DFT results

- Ti$_{2}$P$_{4}$S in P$\bar{6}$m2, #187: PET-OMAD-S (machine-learned potential) V/N 20.9 Å³ per atom
- iron orthotantalate in F222, #22, +0.8% uniaxial strain along [100]: PBEsol V/N 12.2 Å³ per atom
- cubic spinel trigermanium tetranitride: PBEsol V/N 10.0 Å³ per atom
- lonsdaleite germanium, at 3 GPa: PBEsol V/N 21.9 Å³ per atom [lab value: Ge (Fd-3m) at ambient pressure: volume = 22.63 Å³/atom (diffraction)]